DFT results

As2S3 (P63cm, No. 185)
functional: r²SCAN+rVV10
shear modulus: 11 GPa
Young's modulus: 26 GPa
experimental value: As2S3 (amorphous): shear modulus 6.1 GPa, Young's modulus 15.9 GPa (298 K)

FeMg2H6 (Fm-3m, No. 225)
functional: DFT-r2SCAN
shear modulus: 68 GPa
Young's modulus: 162 GPa

Zr2Mg5Sb4 (P-4m2, No. 115)
functional: DFT-PBEsol
shear modulus: 31 GPa
Young's modulus: 78 GPa

Be2Si2C3 (I-4m2, No. 119)
functional: r²SCAN+rVV10
shear modulus: 219 GPa
Young's modulus: 495 GPa

B2S3 (Imm2, No. 44)
functional: DFT-r2SCAN
shear modulus: 69 GPa
Young's modulus: 163 GPa

MnCoPb2O6 (R3, No. 146)
functional: r²SCAN+U
shear modulus: 54 GPa
Young's modulus: 142 GPa

VTa2N3 (P-62m, No. 189)
functional: DFT-r2SCAN
shear modulus: 190 GPa
Young's modulus: 474 GPa

Hf4Ni4YCsTe10 (Cm, No. 8)
functional: DFT-r2SCAN
shear modulus: 9 GPa
Young's modulus: 24 GPa

Sc2RuB2 (Cmmm)
functional: DFT-r2SCAN
shear modulus: 107 GPa
Young's modulus: 265 GPa

Ge4Se (Immm, No. 71)
functional: DFT-r2SCAN
shear modulus: 24 GPa
Young's modulus: 61 GPa

In2Ca3Si3O12 garnet
functional: DFT-r2SCAN
shear modulus: 71 GPa
Young's modulus: 183 GPa

Ru8Zn3Te19 (Pmn21, No. 31)
functional: r²SCAN+rVV10
shear modulus: 61 GPa
Young's modulus: 151 GPa

Sc2Y2BaLi2Te6 (R-3m, No. 166)
functional: DFT-r2SCAN
shear modulus: 22 GPa
Young's modulus: 58 GPa

Mg2Al3Si5 (P4/mmm)
functional: DFT-r2SCAN
shear modulus: 13 GPa
Young's modulus: 38 GPa

KTlBi2Te4 (R-3m)
functional: r²SCAN+rVV10
shear modulus: 19 GPa
Young's modulus: 47 GPa

GaIn3LiP3TeS (C2, No. 5)
functional: r²SCAN+rVV10
shear modulus: 25 GPa
Young's modulus: 65 GPa

PdRhMg4 (P4/mmm, No. 123)
functional: DFT-r2SCAN
shear modulus: 42 GPa
Young's modulus: 104 GPa

Ga4As2S3 (Cmc21, No. 36)
functional: r²SCAN+rVV10
shear modulus: 30 GPa
Young's modulus: 74 GPa

ZnHgMg2Te4 (I-4, No. 82)
functional: r²SCAN+rVV10
shear modulus: 15 GPa
Young's modulus: 41 GPa

HfO2 (P42/nmc, No. 137)
functional: DFT-r2SCAN
shear modulus: 64 GPa
Young's modulus: 173 GPa
experimental value: HfO2 (P21/c): shear modulus 109.2 GPa (powder, sonic resonance at room temperature); HfO2 (monoclinic, P21/c): Young's modulus 240 GPa (298 K)

Zr2MgN3 (P-3m1, No. 164)
functional: r²SCAN+rVV10
shear modulus: 149 GPa
Young's modulus: 362 GPa

PdFeP (Pnma, No. 62)
functional: DFT-r2SCAN
shear modulus: 69 GPa
Young's modulus: 181 GPa

Ga2MnGe (P42/mnm, No. 136)
functional: DFT-r2SCAN
shear modulus: 64 GPa
Young's modulus: 152 GPa

Cs4TeI2 (I4/mmm, No. 139)
functional: r²SCAN+rVV10
shear modulus: 6 GPa
Young's modulus: 16 GPa

In3Ag2AsS4 (Cmc21, No. 36)
functional: DFT-r2SCAN
shear modulus: 17 GPa
Young's modulus: 47 GPa

Rh2CoNaO5 (Cmcm, No. 63)
functional: r²SCAN+U
shear modulus: 58 GPa
Young's modulus: 155 GPa

Cu6PbO8 (Fm-3m, No. 225)
functional: r²SCAN+U
shear modulus: 42 GPa
Young's modulus: 116 GPa

RbCuTeSe3 (P212121)
functional: DFT-r2SCAN
shear modulus: 10 GPa
Young's modulus: 25 GPa

La2Bi12O26Te5Se2 (Fmm2, No. 42)
functional: r²SCAN+rVV10
shear modulus: 30 GPa
Young's modulus: 77 GPa

GePoO4 (I41/a, No. 88)
functional: DFT-r2SCAN
shear modulus: 73 GPa
Young's modulus: 194 GPa

In2La3Ca (P4/mmm, No. 123)
functional: DFT-PBEsol
shear modulus: 20 GPa
Young's modulus: 51 GPa

2H-VS2
functional: r²SCAN+rVV10
shear modulus: 29 GPa
Young's modulus: 74 GPa